Calculated properties

When GaFeMnV(110) surface in F-43m (4.0 Å film) is calculated with BEEF-vdW (remark: doubtful), the vacuum work function is 4.48 eV.
When MoP(110) surface in I4₁md (6.8 Å film) is calculated with r2SCAN+SOC, the surface energy is 2.04 J/m2.
We ran CAM-B3LYP on CdAg₂SiS₄ in Pmn2₁ and found that its computed E_gap is 5.08 eV. When it is measured, the band gap is 2.56 eV (powder, diffuse reflectance).
We ran r2SCAN on neutral lead on the indium site (PbIn) in a sheet of PbIn₂F₄ (28-atom cell) and found that its vertical height h between the lowest and highest atoms is 5.906 angstrom, its mean outward NN displacement Δr around the defect is -0.039 angstrom and its max. displacement of host atoms is 0.091 angstrom.